Calculated properties

| Crystal | Space group | Case | Functional | Average volume per atom [Å3/atom] | experiment |
|---|---|---|---|---|---|
| Na3Al2Sn2Sb | Cmcm, orthorhombic | - | r2SCAN+rVV10 | 26 | - |
| TbCuZn | Pnma | - | PBE | 19 | - |
| Cs2UO2Br4 | P21/c, monoclinic | - | r2SCAN | 35 | volume 33.03 Å³/atom (100 K, diffraction) |
| ferroelectric perovskite CdTiO3 | Pna21, orthorhombic | - | r2SCAN | 11 | volume 11.03 Å³/atom (diffraction) |
| MgBe2S4 | P21/c, monoclinic | - | r2SCAN | 17 | - |
| Mg2AlSi2N5 | Cmc21, orthorhombic | no spin | r2SCAN | 11 | - |
| RbAg3Se2 | C2/m, monoclinic | - | r2SCAN+rVV10 | 24 | volume 24.75 Å³/atom (diffraction) |
| KBO2 | Cmc21 | - | r2SCAN | 14 | KBO2 (R-3c): volume 14.37 Å³/atom (diffraction) |